{"formula": "FeGa2", "sg": "P42/mmc", "xc": "r2SCAN", "calculated density [g/cm³]": 7.12, "energy of cohesion [eV per atom]": 3.50, "density of states at the Fermi energy [per eV per atom]": 0.318}
{"formula": "Rb2Ac2SeS3", "sg": "Pm", "case": "gap: G0W0, wavelength: 589, thickness: 500", "xc": "an independent-particle absorption spectrum (r2SCAN+rVV10, shifted to G0W0's gap)", "calculated absorption onset offset E_onset − Eg [eV]": 0.14, "polarization anisotropy of the absorption onset [eV]": 0.12, "optical absorption coefficient α at 589 nm [per μm]": 0.00, "theoretical maximum solar cell efficiency for a film 500 nm thick [%]": 0.0, "refractive index n (λ = 589 nm)": 2.07, "optical anisotropy Δn (589 nm)": 0.090}
{"formula": "TlCuS", "sg": "Pnma, No. 62", "xc": "HSE06", "calculated band gap [eV]": 0.7}
{"formula": "ThU2CO4", "sg": "R-3m", "xc": "r2SCAN", "cell volume per atom [Å3/atom]": 15}
{"formula": "Li2MnCl4", "sg": "Fd-3m", "xc": "r2SCAN+U", "isochoric temperature derivative of pressure at 300 K from r2SCAN with a Hubbard U correction [MPa/K]": 2.93}
{"formula": "Li2RhSi3", "sg": "P6_3/mmc, No. 194", "xc": "PBE", "cell volume per atom [Å3/atom]": 14}
{"formula": "copper metasilicate (CuSiO3)", "sg": "Pmma, No. 51", "xc": "r2SCAN", "transport spin polarization for the optimal current direction [%]": 0.0, "maximum altermagnetic spin splitting [eV]": 0.00, "average AM spin splitting [eV]": 0.000, "stabilization energy of the best altermagnetic state over the best non-altermagnetic state [meV per magnetic atom]": -0.6}
{"formula": "BaLu2Te4", "sg": "C2/m", "xc": "HSE06", "calculated band gap [eV]": 1.5}
{"formula": "CoOsIr2", "sg": "P-3m1, No. 164", "xc": "PBEsol", "cell volume per atom [Å3/atom]": 13}
{"formula": "CsRbBr2", "sg": "P4/mmm", "xc": "r2SCAN+rVV10", "calculated density [g/cm³]": 4.33, "E_compound − E_competing phases [meV per atom]": 4, "energy of cohesion [eV per atom]": 3.16}
{"formula": "cubic double perovskite Sr2ScTaO6", "xc": "r2SCAN", "cell volume per atom [Å3/atom]": 13}
{"formula": "ordered Ba0.75Sr0.25O", "sg": "I4/mmm, No. 139", "xc": "r2SCAN", "cell volume per atom [Å3/atom]": 20}
{"formula": "double perovskite La2ZnRhO6", "xc": "PBE", "cell volume per atom [Å3/atom]": 13, "expt.": "volume = 12.50 Å³/atom (diffraction)"}
{"formula": "RaBaBr4", "sg": "P2_1/m, No. 11", "xc": "r2SCAN+rVV10", "calculated density [g/cm³]": 5.44, "E_compound − E_competing phases [meV per atom]": 1, "energy of cohesion [eV per atom]": 4.17}
{"formula": "Gd2NCl2F", "sg": "P-4m2, No. 115", "xc": "PBE", "largest local moment [Bohr magnetons]": 6.77, "μ0M [T]": 0.00, "E(lowest non-FM order) − E(FM) [meV per magnetic atom]": -5.4}
{"formula": "Li2IrH7", "sg": "P-42m, No. 111", "xc": "r2SCAN+D4", "calculated density [g/cm³]": 4.33, "E_compound − E_competing phases [meV per atom]": 25}
{"formula": "MgAlCrO4", "sg": "P4_122, No. 91", "xc": "r2SCAN+U", "formation enthalpy [eV per atom]": -3.0}
{"formula": "double perovskite Cs2TlAgBr6", "xc": "r2SCAN", "cell volume per atom [Å3/atom]": 35}
{"formula": "Ba3P14", "sg": "P-3m1", "xc": "r2SCAN+rVV10", "cell volume per atom [Å3/atom]": 27, "expt.": "Ba3P14 (P21/c): volume = 24.94 Å³/atom (diffraction)"}
{"formula": "CaLaPBr2", "sg": "P2_1/m, No. 11", "case": "treated as non-magnetic", "xc": "r2SCAN+rVV10", "formation enthalpy [eV per atom]": -2.0}
{"formula": "ZnCrReO6", "sg": "P4_2nm, No. 102", "xc": "r2SCAN+rVV10", "largest local moment [Bohr magnetons]": 2.21, "μ0M [T]": 0.00, "E(lowest non-FM order) − E(FM) [meV per magnetic atom]": -28.3}
{"formula": "PbTeS3", "sg": "Pnma, No. 62", "xc": "r2SCAN+rVV10", "gravimetric O2 uptake in the first step [%]": 14.8}
{"formula": "AgMnF3", "sg": "R-3c, No. 167", "xc": "r2SCAN+U", "cell volume per atom [Å3/atom]": 14}
{"formula": "Li6BeO4", "sg": "P4_2/nmc, No. 137", "xc": "r2SCAN", "cell volume per atom [Å3/atom]": 8}